Fe1 Ga5 Y1 [No. 123] by HSE (remark: doubtful: it includes the strain energy of another functional's geometry) → E_f -0.23 eV per atom
Hf2 S4 Se2 Ti1 [No. 8], +0.5% (001) biaxial strain by r2SCAN+D3(BJ) → volume 22.3 A^3/atom
Bi2 Hf2 Pd1 Ru1 [No. 122] by HSE → lattice parameter a 6.392 angstrom, c-axis lattice parameter 12.73 angstrom, volumetric mass density 12.54 g/cm³, avg. NN distance rNN 2.743 angstrom
Ag1 Cr1 I6 Rb2 [No. 164] by SevenNet-l3i5 (machine-learned potential) (remark: without LO-TO splitting) → ω_max(Γ) 204 1/cm
Cu2CdSnO4 [C2] by LDA+U → net magnetization 0.12 μB per atom
Ge2 H6 O2 S1 [No. 63] by r2SCAN+D3(BJ)-ATM → E_f -0.18 eV per atom
Ba3FeSn2O9 [P-3m1], -0.8% uniaxial strain along [11-20] by GGA-PBEsol → volume 13.3 A^3/atom
C10H22MnN4O16P4 [No. 2] by vdW-DF-C09 → volume 8.8 A^3/atom [expt.: volume 9.59 Å³/atom (291 K, diffraction)]
C1 Cu1 Mn1 Sc2 [No. 123] by HSE03 (remark: not the ground state) → net magnetization 0.59 μB per atom
Nb1 Sb1 Ti1 [No. 139] by r²SCAN → near-Fermi-level density of states (DOS, window half-width ≈ 0.2 eV) 0.669 states/eV per atom, Voigt–Reuss–Hill shear modulus 40.16 GPa, Hill Young's modulus EH 109.1 GPa, ΔE relative to I4mm -87.18 meV per atom, VRH Poisson's ratio 0.358
orthorhombic WO3 [No. 60], external pressure of 8 GPa by HSE (remark: doubtful: the result may have an error that comes from the set-up or the analysis) → harmonic mean of the directional hole effective masses 1.708 m_0
Nb1 O8 Ti1 V2 [No. 21] by r²SCAN → lattice parameter a 5.366 angstrom, cell parameter along the b axis 9.694 angstrom, c-axis lattice parameter 5.381 angstrom, volumetric mass density 4.398 g/cm³, avg. NN distance rNN 1.935 angstrom